Simulation summary

the reaction Si(CH3)(N(C(CH3)(NCH3))(CH3))* → SiN(C(CH3)(NCH3))(CH3)* + CH3* on Ir(111) was studied in rev-vdW-DF2 (remark: this method missed its lab check), where its barrier height from the adsorbed reactant to the transition state equals 1.59 eV.
As measured, Ru3La2Ge5 (Ibam) has a = 10, b = 12.51, c = 5.92 Å (on the paper's own axes). Within DFT (r2SCAN), Ru₃La₂Ge₅ (Ibam, no. 72) (axis convention c < a < b) is found to have a lattice constant a of 10.031 Å, a unit cell dimension b of 12.555 Å and a c-axis lattice parameter of 5.930 Å.
Within harmonic transition-state theory on optB88-vdW//rev-vdW-DF2, the reaction CH3O* → HCHO* + H* on Ru(10-11) (remark: the same calculation in rev-vdW-DF2 missed its lab check on barriers) is found to have a base-10 logarithm of the forward reaction rate constant in s⁻¹ at 200 °C of 5.4, a base-10 logarithm of the forward reaction rate constant in s⁻¹ at 300 °C of 6.6, a base-10 logarithm of the forward reaction rate constant in s⁻¹ at 400 °C of 7.5 and a log10 of the reverse reaction rate per site in s⁻¹ at unit coverages and 300 °C of 4.1.
an unsupported (111) nanosheet comprising 3 cationic layers of orthorhombic Pca21-Hf₀.₅Zr₀.₅O₂ (spontaneous polarization along c, Hf/Zr/Hf/Zr plane sequence, 4 H₂O/45 Å² adsorbed on each face, 1 H⁺/45 Å² shifted from the + face to the − face) was studied in r²SCAN+rVV10 (remark: not checked against measurements; some molecules are loosely bound and turn easily; sensitive to the arrangement of H; the k-mesh can miss a band edge), where its IE (positive polar face) equals 6.21 eV, its ionisation energy I of the surface with negative bound charge equals 5.36 eV, its electron affinity (positive polarization face) equals 1.57 eV, its E_vac − E_CBM at the negative polar face equals 0.72 eV and its theoretical energy band gap (counting any surface states) equals 4.64 eV.
hydrogen interstitial (H_i) in a-In-Ga-Zn-O with In:Ga:Zn = 1:4:1 (mean over 3 sites with 1 In around the site, Fermi level at the conduction band minimum, against ½H2) was studied in hybrid DFT (HSE06) (remark: a learned potential made the glass; not checked against measurements), where its formation energy in charge state -1 (hydride configurations only for charge -1) equals 1.20 eV.
Within r²SCAN+rVV10, Co(0001) with adsorbed HF and no other surface species or termination layer (molecular adsorption, coverage 1.19 nm⁻²) is found to have a surface distortion energy of 0.01 eV, an adsorbate preparation energy of 0.01 eV, an interaction energy of the deformed adsorbate and surface of -0.26 eV, a nonlocal vdW term of the adsorption energy of -0.09 eV, a change in zero-point energy upon adsorption of 0.02 eV and a highest-frequency harmonic mode of the adsorbate of 3762 1/cm.
Within rev-vdW-DF2//r²SCAN+rVV10, CF₃COOH on hydroxylated monoclinic HfO₂(-111) with 2.3 terminal and 2.3 bridging OH per nm² (molecular adsorption, coverage 0.76 nm⁻²) (remark: not checked against measurements; at best metastable, as a reacted form is lower in r2SCAN+rVV10; a bond of the surface opens) is found to have an Ead (negative values indicate attraction to the surface) of -1.49 eV.
Within DFT (r2SCAN), an O atom (bonded to 2 In, 1 Ga and 1 Zn; 3.91 Å from the defect) at interstitial H (charge +1; as a hydroxyl; nearest metals In at 2.6 Å, In at 2.6 Å, In at 3.0 Å, Ga at 3.0 Å and Zn at 3.3 Å) in amorphous InGaZnO4 of low density (4.75 g/cm³) (remark: not checked against measurements; a learned potential made the glass; without the cell's charged background, about 0.2 eV higher per unit of positive charge; with the core hole its sign may differ) is found to have an initial-state O 1s core-level shift (CLS) from the mean O binding energy in the defect-free film of 0.25 eV and a change in the atom's initial-state O 1s binding energy on introducing the defect of 0.35 eV.
Within PBE0-D3(BJ), the gas-phase reaction In(dmamp) → In + dmamp (dmamp: 1-dimethylamino-2-methyl-2-propoxo) is found to have a d(In-O) to the leaving ligand in the reactant of 2.071 Å, a d(In-N) to the leaving ligand in the reactant of 2.600 Å, a total Wiberg-Mayer bond order to the leaving ligand of 0.99, a Bader charge of the leaving ligand in the reactant of -0.67 e and an unrelaxed electronic dissociation energy of 402 kJ mol⁻¹.
Within DFT (r2SCAN), Re on Ge's site in diamond-cubic Ge (Fd-3m) (net spin 1 μB at charge 0 and 0 μB at charge -1) (remark: one charge would lose its carrier to a band; such values missed their lab check) is found to have a reorganisation energy λ for q = 0, starting at the q = -1 equilibrium geometry of 0.04 eV, a dimensionless Huang–Rhys coupling constant S for the defect relaxing in charge state 0 from its charge -1 geometry of 1.9, an effective phonon energy ħΩ in charge state 0, along the 0/-1 configuration coordinate of 19 meV, a reorganisation energy λ for q = -1, starting at the q = 0 equilibrium geometry of 0.04 eV, a dimensionless Huang–Rhys coupling constant S for the defect relaxing in charge state -1 from its charge 0 geometry of 2.0 and an effective phonon energy ħΩ in charge state -1, along the 0/-1 configuration coordinate of 20 meV.
the dissociation AlH(Me-amd)* → AlH* + Me-amd* on the Cu(111) surface (Me-amd: N,N'-dimethylacetamidinate) was studied in RPBE//rev-vdW-DF2 (remark: this method puts whole depositions too far uphill), where its ΔrE for separately adsorbed species equals 1.56 eV.
Within r²SCAN + T-matrix and Boltzmann transport, Al-site Na in zinc-blende aluminum monophosphide (1E20 defects/cc, defect charge -2, free-carrier scattering off) (remark: this method missed its lab check on dopants that give free carriers) is found to have a lattice thermal conductivity κL at 300 K in the mass-only approximation for defect scattering of 104 W/(m·K).
Within r²SCAN+rVV10, ZnO (wurtzite, P6_3mc) ((0001) film, -1% epitaxial strain) (remark: the same calculation in HSE06 missed its lab check) is found to have a theoretical energy band gap of 1.20 eV.
the F dopant at the O site of amorphous In-Zn-O with cation ratio In:Zn = 5:1 (O site originally coordinated by two Zn (1.87, 1.91 Å) and one In (2.03 Å), Fermi level at the CBM, referenced to ½F₂ and ½O₂) was studied in hybrid DFT (HSE06) (remark: a learned potential made the glass; not checked against measurements; one site in one model), where its formation energy of the defect in the +1 charge state equals -1.95 eV.
Within hybrid DFT (HSE06), NiLaBN (P4/nmm, no. 129) (r²SCAN geometry) is found to have a resistivity–mean free path product for transport along a, constant-λ approximation of 11.1 ×10⁻¹⁶ Ω m², a product of bulk resistivity and electron mean free path for current along c, with constant mean free path of 24.7 ×10⁻¹⁶ Ω m² and a ratio λ/⟨σ⟩ of mean free path to direction-averaged conductivity (constant λ) of 13.6 ×10⁻¹⁶ Ω m².
the loss of one H atom from adsorbed CH₃NHCH₂ to the Al/Co-terminated CoAl(110) surface, leaving CH₃NHCH* and H* was studied in harmonic transition-state theory on r²SCAN+rVV10//rev-vdW-DF2 (remark: the same calculation in rev-vdW-DF2 missed its lab check on barriers; the slab's lower magnetic state isn't used), where its base-10 logarithm of the forward reaction rate constant in s⁻¹ at 200 °C equals 11.4, its base-10 logarithm of the forward reaction rate constant in s⁻¹ at 300 °C equals 11.8, its base-10 logarithm of the forward reaction rate constant in s⁻¹ at 400 °C equals 12.0 and its log10 of the reverse reaction rate per site in s⁻¹ at unit coverages and 300 °C equals 6.4.
the gas-phase reaction CoCp(CO)2 + HF → CoF(CO)2 + CpH was studied in r²SCAN-D4//PBE0-D3(BJ) (remark: not checked against measurements; the saddle lies below the separated products; the products need a change of spin; the barrier from the reactants' complex may be much higher), where its enthalpy of activation at 298 K (one step, relative to separated reactants) equals 124.6 kJ mol⁻¹.
the reaction N2H4* → 2 NH2* on Mo(110) precovered with 7.1 F per nm² (1.12 nm² cell) was studied in harmonic transition-state theory on optB88-vdW//rev-vdW-DF2 (remark: the same calculation in rev-vdW-DF2 missed its lab check on clean surfaces' barriers; the layer rearranges into a higher form than its reference, and a lower one may exist), where its base-10 logarithm of the forward reaction rate constant in s⁻¹ at 200 °C equals 9.8, its base-10 logarithm of the forward reaction rate constant in s⁻¹ at 300 °C equals 10.5, its base-10 logarithm of the forward reaction rate constant in s⁻¹ at 400 °C equals 11.0 and its log10 of the reverse reaction rate per site in s⁻¹ at unit coverages and 300 °C equals -8.2.
Within scalar-relativistic r²SCAN, a neutral Ru atom interacting with a neutral Cs atom in vacuum (minimum-energy electronic state among those found) is found to have a HOMO energy at 2.4 Å of -2.97 eV.
Within DFT (r2SCAN), interstitial C at the coincidence interface of tetragonal MoSi2(110) with Ru(0001) (interfacial solute density of one atom per 1.24 nm², 7:19 surface cells in coincidence at 4.2°, ruthenium layer strained by 1.6% and 1.3%) (remark: not checked against measurements; an idealized interface, with no sites tried inside the Ru) is found to have an E_seg at the most stable site, relative to a bulk MoSi₂ interstitial site (negative = bound) of -3.63 eV.
Within harmonic transition-state theory on RPBE//rev-vdW-DF2, the reaction CH3C(CH3)NH* → CH3C(CH3)N* + H* on N-terminated ε-TaN(10-11) is found to have a base-10 logarithm of the forward reaction rate constant in s⁻¹ at 200 °C of 2.3, a base-10 logarithm of the forward reaction rate constant in s⁻¹ at 300 °C of 4.3, a base-10 logarithm of the forward reaction rate constant in s⁻¹ at 400 °C of 5.7, a log10 of the reverse reaction rate per site in s⁻¹ at unit coverages and 300 °C of -2.7 and a common logarithm of the reaction probability per molecule striking the surface from the gas at 300 °C of -1.0.
Within DFT (r2SCAN), a Ga atom (bonded to 5 O; 3.25 Å from the defect) at interstitial H (charge -1; as H on metal; nearest metals Zn at 1.7 Å, Zn at 1.8 Å, Ga at 2.5 Å, Zn at 3.1 Å and Ga at 3.3 Å) in amorphous Ga-Zn oxide (Ga:Zn = 1:1) (remark: not checked against measurements; a learned potential made the glass; usually not the lowest form at this charge; without the cell's charged background, about 0.2 eV higher per unit of positive charge; with the core hole its sign may differ) is found to have an initial-state Ga 1s core-level shift (CLS) from the mean Ga binding energy in the defect-free film of -0.27 eV and a change in the atom's initial-state Ga 1s binding energy on introducing the defect of -0.03 eV.
An O atom (bonded to 1 In and 3 Zn at 2.01 to 2.33 Å) in amorphous multicomponent oxide with In, Ga and Zn cations in a mole ratio of 1:3:6 (no defects, quench #4) was studied in LAK on r²SCAN geometries (remark: such values missed their lab check; a learned potential made the glass), where its nuclear quadrupole coupling constant C_Q of ¹⁷O equals 3.98 MHz.
the gas-phase reaction TiF2 → TiF + F was studied in a collision-limit estimate on CCSD(T)//PBE0-D3(BJ) (remark: not checked against measurements), where its upper bound on log10(k∞/s⁻¹) at 200 °C equals -53.5, its upper bound on log10(k∞/s⁻¹) at 300 °C equals -41.3 and its upper bound on log10(k∞/s⁻¹) at 400 °C equals -32.8.
Within r²SCAN+rVV10//rev-vdW-DF2, the reaction N₂H₄* + O* → NH₂NH* + OH* on the W(110) surface (remark: not checked against measurements) is found to have a ΔrE for separately adsorbed species of -0.08 eV.
the gas-phase abstraction Mo(PhEt)2 + OH → Mo(cyclo[C(CHCH3)CHCHCHCHCH])(PhEt) + H2O (PhEt: ethylbenzene) was studied in PBE0-D3(BJ)//ωB97X-D3(BJ) (remark: the same calculation in ωB97M-V missed its lab check on transition metals' reaction enthalpies), where its ΔH_rxn at 298 K equals -125.7 kJ mol⁻¹.
Within collision-limit rate theory on PW6B95-D3(BJ)//ωB97X-D3(BJ), the ligand redistribution ZrF₄(g) + Al(CH₃)₂Cl(g) → ZrClF₃(g) + Al(CH₃)₂F(g) (remark: not checked against measurements; no saddle was found, and the real rate may be far lower; the pair may be trapped as a complex) is found to have a common logarithm of an upper bound on the second-order rate coefficient in cm³ molecule⁻¹ s⁻¹ at 100 °C in the infinite-pressure limit of -9.6, a common logarithm of an upper bound on the second-order rate coefficient in cm³ molecule⁻¹ s⁻¹ at 200 °C in the infinite-pressure limit of -9.5, a common logarithm of an upper bound on the second-order rate coefficient in cm³ molecule⁻¹ s⁻¹ at 300 °C in the infinite-pressure limit of -9.5 and a common logarithm of an upper bound on the second-order rate coefficient in cm³ molecule⁻¹ s⁻¹ at 400 °C in the infinite-pressure limit of -9.5.
the gas-phase reaction CH3CH2OH + cyclo[CH2SiH2CH2SiH2] → CH3CH2OSiH2CH2SiH2CH3 (second reactant: a molecular model of a carbosilane ring of two Si; surface modeled: a low-k organosilicate) was studied in ωB97M-V//ωB97X-D3(BJ), where its κ_Eck at 100 °C for the highest-lying TS equals 1.3, its κ_Eck at 200 °C for the highest-lying TS equals 1.2, its κ_Eck at 300 °C for the highest-lying TS equals 1.1 and its κ_Eck at 400 °C for the highest-lying TS equals 1.1.
HCN adsorbed on Co/Si-terminated CoSi2(110) was studied in rev-vdW-DF2 (remark: this method missed its lab check on binding energies), where its adsorption Gibbs free energy ΔG_ads(T, p) at T = 200 °C and p = 10 Pa, harmonic approximation equals -0.19 eV, its adsorption Gibbs free energy ΔG_ads(T, p) at T = 300 °C and p = 10 Pa, harmonic approximation equals 0.07 eV and its adsorption Gibbs free energy ΔG_ads(T, p) at T = 400 °C and p = 10 Pa, harmonic approximation equals 0.33 eV.
Within ωB97M-V//ωB97X-D3(BJ), gaseous RuCl2(CO)3 (name: tricarbonyldichlororuthenium) is found to have a r_rms (added-electron orbital, anion at its optimized geometry) of 1.8 Å.
the HfSi(210) surface reaction SiH₂Cl₂* → SiH₂Cl* + Cl* (Si-terminated slab, cell edges b < c < a) was studied in optB88-vdW//rev-vdW-DF2 (remark: the same calculation in rev-vdW-DF2 missed its lab check; it probably has a faster way to split), where its barrier height from the adsorbed reactant to the transition state equals 0.23 eV and its saddle-point energy with respect to the gaseous reactant equals -1.47 eV.
The F-vacancy pair (F(O)–v(Si)) in alpha-quartz silicon(IV) oxide (charge 0, spin 1/2, about C1 symmetry, nucleus: O with 1 O at 1.45 Å and 1 Si at 1.69 Å, 2.81 Å from the atom with the most spin) was studied in hybrid DFT (HSE06), where its atomic p spin population ρp (PAW sphere) equals 0.009 electrons.